Calculated properties

We ran DFT-PBEsol on Pb2GeS2Se (I4/mmm) (remark: doubtful: the gap is so narrow that the bands may be inverted) and found that its hole mass (harmonic mean over directions) is 0.123 m_e.

We ran SevenNet-l3i5 (machine-learned potential) on Ti2PtNiGe2 (R3m) (+2% uniaxial strain along [0001]) and found that its energy relative to the unstrained cell is 2.908 meV/atom and its uniaxial stress, positive in tension is 2.860 GPa.

When MgAg2PbS4 (magnesium silver lead sulfide) (P-42m) is calculated with DFT (LDA), the density of states within about 0.2 eV of the Fermi level is 0.210 states/eV per atom.

We ran DFT-PBEsol on BiSb3 (bismuth antimonide) (R-3m) (remark: without LO-TO splitting) and found that its highest zone-center phonon frequency is 138 cm⁻¹.

We ran DFT-r2SCAN on CsY2TlTe4 (cesium yttrium thallium telluride) (P-6m2) and found that its formation energy is -1.47 eV per atom.

We ran DFT-HSE06 on Fe5Sn (P-3m1) (remark: without LO-TO splitting) and found that its highest zone-center phonon frequency is 305 cm⁻¹.

When MgZn3O4 (Cmmm) (-2.4% uniaxial strain along [100], other dimensions held) is calculated with DFT-HSE06, the theoretical band gap is 3.29 eV. In experiments on Mg0.25Zn0.75O (alloy, wurtzite, P63mc), the band gap is 3.8 eV (film, 300 K, optical absorption).

When CsRb3TlBr5 (cesium rubidium thallium bromide) (P1) is calculated with DFT-PBEsol, the mean electronic relative permittivity is 2.991 and the long-wavelength refractive index (mean over directions) is 1.729.

We ran DFT-HSE06 on NaCuHgSnSe4 (I-4) and found that its formation energy is -0.53 eV per atom.

We ran DFT-r2SCAN on Rb3GaH6 (Fm-3m) and found that its density is 3.209 g/cm³, its mean distance to the nearest neighbour is 2.136 Å, its lattice constant a is 8.826 Å and its mean distance from the Ga site to its 6 nearest neighbours is 1.775 Å.

When ScLaPt2Al2 intermetallic (P-3m1) (P = 8 GPa) is calculated with DFT-r2SCAN, the density of states within about 0.2 eV of the Fermi level is 0.582 states/eV per atom.

We ran SCAN on SrRu2GeP (I4mm) and found that its theoretical band gap is 0.00 eV.

We ran PET-OMat-S (machine-learned potential) on ordered SrAuP0.5As0.5 (P-6m2) and found that its lowest optical phonon at the zone centre (negative if imaginary) is 50.44 cm⁻¹.

We ran DFT-PBEsol on CdLa2VO6 (cadmium lanthanum vanadium oxide) (R-3) and found that its transverse speed of sound in a polycrystal is 2.034 km/s and its elastic Debye temperature is 292.3 K.

We ran DFT-PBEsol on TaNb2Pt3 (P4/mmm) and found that its volume is 15.9 Å³ per atom.

We ran DFT-r2SCAN on V2Al intermetallic (Cmcm) (P = 9 GPa) and found that its volume is 13.2 Å³ per atom.

When KGaGe (P63/mmc) (on the lattice of KGaSi) is calculated with WC, the theoretical smallest direct gap is 0.431 eV.

We ran MACE-MPA-0 (machine-learned potential) on Rb2PbSe2O8 (R-3m) and found that its shear modulus (Hill average) is 13.60 GPa, its Young's modulus (Hill average) is 35.22 GPa, its elastic constant C11 is 53.31 GPa, its elastic constant C12 is 27.95 GPa, its elastic constant C13 is 14.63 GPa and its elastic constant C33 is 42.17 GPa.

We ran WC on CdPtH6 (cadmium platinum hydride) (R-3) and found that its lowest optical phonon at the zone centre (negative if imaginary) is 19.30 cm⁻¹.

We ran DFT-PBEsol on Hg3PbS4 (mercury lead sulfide) (P-43m) and found that its hole mass (harmonic mean over directions) is 1.384 m_e, its shear modulus (Hill average) is 7.08 GPa, its Young's modulus (Hill average) is 20.32 GPa, its highest zone-centre vibration of the computed cell is 263.8 cm⁻¹, its Poisson's ratio (Hill average) is 0.436 and its longitudinal speed of sound in a polycrystal is 2.974 km/s.

When B4NP3 (P3m1) is calculated with B1WC, the theoretical band gap is 1.50 eV.

When TiSi3O8 (Pmmm) is calculated with DD-r2SCANH, the theoretical band gap is 3.69 eV.

We ran DFT-PBEsol on Hf5Ni3 intermetallic (P4/mmm) and found that its volume is 17.0 Å³ per atom.

We ran DFT-PBEsol on PbSO (P21212) (remark: doubtful: the cell and its end members may not have kept one structure) and found that its energy of mixing from PbO2 and PbS2 in the Pbcn structure is 57.21 meV/atom.